Calculations on zinc-blende beryllium monoxide(110) (8.1 Å film) with HISS yield a calculated band gap E_g of 8.21 eV. When bulk BeO (wurtzite, P63mc) is measured, the band gap is 10.6 eV.

Calculations on scandium nickel silicide (Sc2Ni2Si) in C2/c, #15 with HSE06 hybrid DFT yield a calculated band gap E_g of 0.00 eV.

Calculations on the (100) surface of SrCuNiF6 in C2 (10.8 Å film) with HISS yield a calculated band gap E_g of 5.68 eV.

Calculations on Pb4S3Se in Pmmn with HSE12 yield a calculated band gap E_g of 1.01 eV.

With HSE06 hybrid DFT, we obtain for the (100) surface of Ta2InSe2S2 in Imm2 (5.1 Å film) a calculated band gap E_g of 0.00 eV.

With DFT (PBEsol), we obtain for Heusler DyPd2Sn a calculated band gap E_g of 0.00 eV.

Calculations on the (010) surface of Hg3SSe2 in Cc (12.8 Å film) with HSEsol yield a calculated band gap E_g of 0.93 eV.

With SG4, we obtain for Co5Te6 in R-3 a calculated band gap E_g of 0.00 eV.

Calculations on TlAlPo2(101) in I4/mcm, #140 (10.7 Å film) with HSE06 hybrid DFT yield a calculated band gap E_g of 1.53 eV.

Calculations on intermetallic Mg3VRh4 in R-3m, #166 with HISS yield a calculated band gap E_g of 0.00 eV.

With DFT-LDA, we obtain for ZnIn2GeN4(100) in I-42m, #121 (7.1 Å film) a calculated band gap E_g of 0.00 eV.

With HSE06 hybrid DFT, we obtain for the (010) surface of yttrium platinum selenide (Y7Pt2Se2) in Imm2, #44 (22.6 Å film) a calculated band gap E_g of 0.00 eV.

Calculations on intermetallic Mg2Sc2Ag3(0001) in R-3m, #166 (21.3 Å film) with HSE06 hybrid DFT yield a calculated band gap E_g of 0.00 eV.

Calculations on the (010) surface of zirconium titanium niobium nitride (ZrTiNbN3) in C2/c, #15 (4.7 Å film) with HSE06 hybrid DFT yield a calculated band gap E_g of 0.00 eV.

Calculations on the (11-20) surface of silver manganese selenide (AgMnSe2) in P-3m1, #164 (3.8 Å film) with PBEsol+DMFT yield a calculated band gap E_g of 0.00 eV.

Calculations on intermetallic MnPd4Al5(110) in P4/mmm, #123 (4.3 Å film) with r2SCAN meta-GGA yield a calculated band gap E_g of 0.00 eV.

With r²SCAN+rVV10, we obtain for scandium silicide (Sc5Si3) in I4/mcm, #140 a calculated band gap E_g of 0.00 eV. Experiment gives Sc5Si3 (P63/mcm) a band gap of 0 eV (metallic, no gap).

With HSE06 hybrid DFT, we obtain for Mg5ZnGa4 in P4/mmm a calculated band gap E_g of 0.00 eV.

With HISS, we obtain for intermetallic NiAgIn2 in Imm2, #44 a calculated band gap E_g of 0.00 eV.

Calculations on the (001) surface of Rb2TcBr2I4 in C2/m (12.6 Å film) with MS-B86bl yield a calculated band gap E_g of 0.00 eV.

With HISS, we obtain for intermetallic Pt4Pd3 in Immm, #71 a calculated band gap E_g of 0.00 eV.

Calculations on intermetallic PdAuBi4(010) in P21/c, #14 (6.8 Å film) with HSE06 hybrid DFT yield a calculated band gap E_g of 0.00 eV.

Calculations on wurtzite boron monophosphide(10-10) (11.0 Å film) with DFT-LDA yield a calculated band gap E_g of 0.51 eV. Experiment gives bulk BP (F-43m) a band gap of 2.0 eV (300 K).

With HSE06 hybrid DFT, we obtain for a (100) film of intermetallic LaIrAl3 (about 9 Å thick) a calculated band gap E_g of 0.00 eV.

Calculations on intermetallic PtAg3(11-20) in R-3m, #166 (7.0 Å film) with HISS yield a calculated band gap E_g of 0.00 eV.

With r²SCAN+D3(BJ), we obtain for ordered Sn0.25Ge0.5Si0.25C in I-4, #82 a calculated band gap E_g of 1.89 eV.

Calculations on strontium zirconium oxide (Sr2ZrO4) in Pbam, #55 with HSE06 hybrid DFT yield a calculated band gap E_g of 5.15 eV.

With HSE06 hybrid DFT, we obtain for Hf2Ti2BiSb in I4mm a calculated band gap E_g of 0.00 eV.

With HSE12s+SOC, we obtain for the (11-20) surface of InAl4N2P3 in R3m (5.5 Å film) a calculated band gap E_g of 1.47 eV.

Calculations on KNaEuNbO5(100) in P4/nmm, #129 (5.6 Å film) with HSE06 hybrid DFT yield a calculated band gap E_g of 3.62 eV.

With PBEsol+DMFT, we obtain for the (100) surface of calcium manganese ruthenium silicide (CaMnRuSi2) in I-4m2, #119 (4.0 Å film) a calculated band gap E_g of 0.00 eV.

Calculations on intermetallic La2IrAg in R-3m, #166 with HISS yield a calculated band gap E_g of 0.00 eV.